Calculated properties

crystal & symmetry & system & experimental value & method & remark & result \\
\hline
B-type Y2O3 & - & substitutional Pb impurity at the Y site (Pb_Y) (site 2 of 3), site fraction 1/12 & undoped Y2O3 (Ia-3): band gap = 5.5 eV & r2SCAN meta-GGA & - & calculated widest gap near the Fermi level 2.788 eV; calculated gap between filled and empty levels 0.126 eV \\
GaRbCs2F6 & Fm-3m & - & - & HSE06 hybrid DFT & - & calculated widest gap near the Fermi level 8.501 eV; calculated gap between filled and empty levels 8.501 eV \\
HgMnO3 & R-3 & neutral H interstitial, 30-atom cell & - & DSH & - & calculated widest gap near the Fermi level 2.364 eV; calculated gap between filled and empty levels 2.364 eV; net spin moment of the cell 1 μB; largest spin moment on one atom 3.842 μB \\
β′-MoO3 & P21/c & substitutional Co impurity at the Mo site (Co_Mo) (site 1 of 2), site fraction 1/8 & undoped MoO3 (Pnma): optical gap = 3.05 eV & r²SCANh & - & calculated widest gap near the Fermi level 1.760 eV; calculated gap between filled and empty levels 1.760 eV; net spin moment of the cell 3 μB; largest spin moment on one atom 1.018 μB \\
ordered AlTe0.5Se0.5 & P3m1 & substitutional Zn impurity at the Al site (Zn_Al) (site 2 of 4), site fraction 1/16 & - & rev-vdW-DF2 & doubtful: the moment doesn't fit the electron count, so bands are partly filled on this k-mesh & calculated widest gap near the Fermi level 0.620 eV; calculated gap between filled and empty levels 0.000 eV \\
hexagonal In2ZnS4 & P-3m1 & substitutional Cl impurity at the S site (Cl_S) (site 1 of 4), site fraction 1/24 & undoped In2ZnS4 (phase not stated): band gap = 2.6 eV (single crystal, photoelectric measurements) & r2SCAN meta-GGA & doubtful & calculated widest gap near the Fermi level 0.445 eV \\
OsRb2F2Br4 & C2/m & substitutional Ga impurity at the Os site (Ga_Os), site fraction 1/4 & - & LDA+U & doubtful & calculated widest gap near the Fermi level 0.940 eV \\
Sr2OTe & P4/nmm & neutral native O interstitial (O_i), 32 atoms/cell & - & DD-r²SCANH & - & calculated widest gap near the Fermi level 3.235 eV; calculated gap between filled and empty levels 3.235 eV \\
InSbO3 & - & Ge substituting for In in a sheet, 1 in 6 & - & HSE06 hybrid DFT & - & calculated widest gap near the Fermi level 2.839 eV; calculated gap between filled and empty levels 0.871 eV; net spin moment of the cell 1 μB; largest spin moment on one atom 0.312 μB \\
ilmenite-type MgGeO3 & - & substitutional Hf impurity at the Mg site (Hf_Mg), site fraction 1/8 & undoped MgGeO3 (Pbca): optical gap = 5.68 eV (polycrystal, 295 K, diffuse reflectance) & r²SCANh & - & calculated widest gap near the Fermi level 3.098 eV; calculated gap between filled and empty levels 2.418 eV \\
CuYSe2 & P21/c & substitutional Sc impurity at the Y site (Sc_Y), site fraction 1/8 & - & DFT (PBEsol) & - & calculated widest gap near the Fermi level 0.807 eV; calculated gap between filled and empty levels 0.807 eV \\
Al3InSc2N6 & Pmm2 & - & - & r²SCAN+rVV10 & - & calculated widest gap near the Fermi level 1.714 eV; calculated gap between filled and empty levels 1.714 eV \\